At the DFT-HSE06 level, a neutral Se vacancy in stannite Cu2CdGeSe4 (I-42m) (32-atom cell) shows a calculated width of the largest electronic gap close to E_F of 1.052 eV and a calculated HOMO-LUMO energy gap ΔE_HL of 1.052 eV. As measured, undoped Cu2CdGeSe4 (α, stannite type, I-42m) has a band gap of 1.2 eV.

According to DFT-PBE, As substituting for Se (next to 1 Mo and 2 W) in a sheet of WMoS2Se2 (1 in 12) has a calculated width of the largest electronic gap close to E_F of 1.513 eV and a calculated HOMO-LUMO energy gap ΔE_HL of 0.000 eV.

At the PBEsol0 level, a carbon-on-nitrogen substitution (next to 2 Al) in yttrium scandium aluminum nitride (YScAl4N6) (Cm) (8.33% C doping) (remark: doubtful) shows a calculated width of the largest electronic gap close to E_F of 2.038 eV.

At the HSE06@PBE level, a nitrogen-on-oxygen substitution (next to 2 Ta) in TaK2SbO6 (P4/mmm) (3.33% N doping) shows a calculated width of the largest electronic gap close to E_F of 1.711 eV, a calculated HOMO-LUMO energy gap ΔE_HL of 1.711 eV, a total spin magnetic moment of the cell of 1 μ_B and a largest local magnetic moment (spin contribution) of 0.266 μ_B.

At the DFT-PBEsol level, ordered W0.5Mo0.5O3 (P4/n) shows a calculated width of the largest electronic gap close to E_F of 0.753 eV and a calculated HOMO-LUMO energy gap ΔE_HL of 0.753 eV.

At the DFT-PBE level, Sb substituting for S in a sheet of InS (5.56% Sb) shows a calculated width of the largest electronic gap close to E_F of 1.145 eV and a calculated HOMO-LUMO energy gap ΔE_HL of 0.157 eV.

According to HSE06@PBE, a neutral missing oxygen atom (site 3 of 6) in ordered Hf0.25Zr0.75O2 (Amm2) (24 atoms/cell) has a calculated width of the largest electronic gap close to E_F of 3.757 eV and a calculated HOMO-LUMO energy gap ΔE_HL of 2.005 eV.

At the DFT-r2SCAN level, manganese hafnium oxide (MnHfO3) (R3c) shows a calculated width of the largest electronic gap close to E_F of 2.777 eV and a calculated HOMO-LUMO energy gap ΔE_HL of 2.777 eV.

At the B3LYP+D3(BJ)-ATM level, a nitrogen-on-oxygen substitution (site 3 of 3) in tantalum oxide (Ta2O5) (Cmmm) (doped with 5% nitrogen and biaxially strained by +0.8% in the (001) plane) (remark: doubtful) shows a calculated width of the largest electronic gap close to E_F of 2.998 eV. Experimentally, Ta2O5 (phase not stated) has a band gap of 4.0 eV (n-type).

According to HSE06@PBE, indium gallium sulfide (InGaS3) (R32) (remark: doubtful: the k-points may have missed a band edge, or a crossing of bands) has a calculated width of the largest electronic gap close to E_F of 1.115 eV and a calculated HOMO-LUMO energy gap ΔE_HL of 1.115 eV. Experiment gives InGaS3 (P61) a band gap of 2.73 eV (imaging spectroscopic ellipsometry).

At the PBE+D3(BJ) level, a neutral missing cadmium atom (next to 3 Se and 1 Te) in Cd3SSeTe (P3m1) (24 atoms/cell) shows a calculated width of the largest electronic gap close to E_F of 0.579 eV and a calculated HOMO-LUMO energy gap ΔE_HL of 0.000 eV.

According to DFT-PBEsol, a nanosheet of molybdenum selenide (MoSe2) has a calculated width of the largest electronic gap close to E_F of 1.583 eV and a calculated HOMO-LUMO energy gap ΔE_HL of 1.583 eV.

At the HSE06+D4 level, Cu substituting for Hg in montroydite (HgO) (Pnma) (1 in 16) shows a calculated width of the largest electronic gap close to E_F of 1.990 eV, a calculated HOMO-LUMO energy gap ΔE_HL of 1.990 eV, a total spin magnetic moment of the cell of 1 μ_B and a largest local magnetic moment (spin contribution) of 0.713 μ_B. In experiments on undoped HgO (Pnma), the band gap is 2.21 eV (300 K).

At the revPBE+D3(BJ) level, a neutral missing beryllium atom (6-fold site) in Be3CS (P3m1) (-1.2% biaxial strain in the (0001) plane of the ordered structure, 35-atom supercell) shows a calculated width of the largest electronic gap close to E_F of 1.528 eV and a calculated HOMO-LUMO energy gap ΔE_HL of 0.000 eV.

At the HSE03 level, ordered Mg0.5Zn0.5S0.75Se0.25 (P3m1) (+1.6% biaxial strain in the (0001) plane, indexed on the ordered cell) shows a calculated width of the largest electronic gap close to E_F of 2.848 eV and a calculated HOMO-LUMO energy gap ΔE_HL of 2.848 eV.

At the DFT-HSE06 level, a nanosheet of bismuth indium bromide (BiInBr6) (in-plane strain ε_xx = ε_yy = +2.4%) shows a calculated width of the largest electronic gap close to E_F of 3.980 eV and a calculated HOMO-LUMO energy gap ΔE_HL of 3.980 eV.